Computed values

Compound  Space group  System  Method  Remark  Result  lab value
ordered GeS1.75Te0.25  #160  -  DFT (PBEsol)  -  enthalpy of formation -0.20 eV/atom  -
TiZr2MoN4  #156  on the lattice of TiNb2MoN4  DFT (PBEsol)  -  average nearest-neighbor distance ⟨dNN⟩ 2.159 Å; average of the 6 shortest interatomic distances from the Zr site 2.232 Å  -
Ti3C2N  #164  -  HSE12s  -  theoretical electronic band gap 0.00 eV  -
ScGeO  P4/nmm  -  SevenNet-0 (machine-learned potential)  doubtful: it relaxed to a cell whose proportions differ from the given one's by over 8%  enthalpy of formation -1.94 eV/atom  -
CsZnInBr5Cl  #1  -  DFT (LDA)  -  average electron effective mass 0.50 m_0  -
ordered Ge0.25Si0.75  #122  -1.5% uniaxial strain along [100]  DFT (PBEsol)  without LO-TO splitting  highest optical phonon frequency at Γ 497 cm^-1  Ge0.25Si0.75 (diamond-type random alloy, Fd-3m): highest zone-centre phonon 502 cm⁻¹ (film, 300 K, Raman scattering)
NbCo2Pt  #225  -  HSE03  -  average DOS within approximately ±0.2 eV of the Fermi level 0.423 states/eV per atom; DOS spin polarization near EF 20.78 %; largest local magnetic moment (spin contribution) 2.046 Bohr magnetons  -
cubic Laves phase NbCr2  -  -  hybrid DFT (HSE06)  -  mean atomic volume 13.5 Å^3/atom  volume 14.13 Å³/atom (diffraction)
ordered K0.8Li0.2I  #166  -  MACE-MPA-0 (machine-learned potential)  -  modulus of rigidity (Hill average) 4.42 GPa; Hill-averaged Young's modulus 11.94 GPa; stiffness matrix element C11 16.82 GPa; stiffness matrix element C12 12.59 GPa; stiffness matrix element C13 9.78 GPa; stiffness matrix element C33 21.03 GPa  -
MgAgBi  #186  -  DFT (PBEsol)  -  mean atomic volume 24.1 Å^3/atom  -
Si4GeC3  #215  +1.6% biaxial strain in the (001) plane  DFT (r2SCAN)  -  lowest zone-centre optic mode frequency (negative when imaginary) 215.6 cm^-1  -
cubic ZnO2  -  +3% biaxial strain in the (001) plane  DFT (r2SCAN)  without LO-TO splitting  highest optical phonon frequency at Γ 866 cm^-1  -
Cd3HgSTe3  #156  -  hybrid DFT (HSE06)  -  theoretical minimum vertical band gap 0.645 eV  -
RbK2Br3  #164  -  hybrid DFT (HSE06)  -  theoretical minimum vertical band gap 5.468 eV  -
RbIF2  P63/mmc  -  hybrid DFT (HSE06)  -  enthalpy of formation -1.94 eV/atom  -
Ca2TaO3  C2/m  -  DFT (PBEsol)  -  average of the 6 shortest interatomic distances from the Ta site 2.266 Å  -
YScInN3  #107  -0.8% biaxial strain in the (001) plane  DFT (r2SCAN)  -  theoretical electronic band gap 1.06 eV  -
Cu2HgSnSe2Te2  #42  -  r²SCAN+SOC  doubtful: it includes the strain energy of another functional's geometry  enthalpy of formation -0.25 eV/atom  -
ScNbO4  #12  +0.8% biaxial strain in the (001) plane  hybrid DFT (HSE06)  without LO-TO splitting  highest optical phonon frequency at Γ 883 cm^-1  -
PbO  Pnma  -1% biaxial strain in the (100) plane  r²SCAN+rVV10  -  strain component in the direction normal to (100) 0.805 %  -
MgCu2In2S5  #8  +3% biaxial strain in the (010) plane  DFT (r2SCAN)  -  mean atomic volume 22.3 Å^3/atom  -
TiSnS4  #82  -  PET-OMat-S (machine-learned potential)  -  lowest zone-centre optic mode frequency (negative when imaginary) 70.00 cm^-1; isotropic average of the lattice thermal conductivity tensor at 300 K 1.820 W m⁻¹ K⁻¹; κph(300 K) perpendicular to the c axis 1.680 W m⁻¹ K⁻¹; lattice thermal conductivity κL along c at 300 K 2.101 W m⁻¹ K⁻¹; isotropic average of the lattice thermal conductivity tensor at 300 K in the absence of isotopic disorder 1.830 W m⁻¹ K⁻¹  -
MgAg2GeS4  #121  -  DFT (PBEsol)  -  mean atomic volume 21.8 Å^3/atom  -
V3WSi2C2  #156  -  DFT (PBEsol)  -  average DOS within approximately ±0.2 eV of the Fermi level 0.613 states/eV per atom; modulus of rigidity (Hill average) 122.0 GPa; Hill-averaged Young's modulus 310.6 GPa; stiffness matrix element C11 338.6 GPa; stiffness matrix element C12 140.4 GPa; stiffness matrix element C13 190.1 GPa  -
MnCoGa  #107  -  DFT (PBEsol)  -  a-axis lattice constant 2.971 Å; calculated density 8.384 g/cc; average nearest-neighbor distance ⟨dNN⟩ 2.481 Å  -
ZrV3B4  #25  -  DFT (PBEsol)  -  ρ(300 K) 20.2 μΩ-cm  -
TaNb3C2P2  #156  -  DFT (PBEsol)  -  enthalpy of formation -0.89 eV/atom  -
Pb4CdS3Se2  #107  -  DFT (LDA)  -  mean atomic volume 24.6 Å^3/atom  -
LiZrAsO5  #15  -  AM05  doubtful  hole effective mass (harmonic mean over directions) 0.723 m_0  -
Hf3ZrN  #221  -  vdW-DF3-opt1  -  lowest zone-centre optic mode frequency (negative when imaginary) 119.5 cm^-1  -
Cu2Al3  #164  on the lattice of Ru2Al3  DFT (r2SCAN)  -  average DOS within approximately ±0.2 eV of the Fermi level 0.248 states/eV per atom  -
NaAlGeO4  I-4  on the lattice of NaGaGeO4  DFT (r2SCAN)  -  static dielectric constant ε0 6.0  -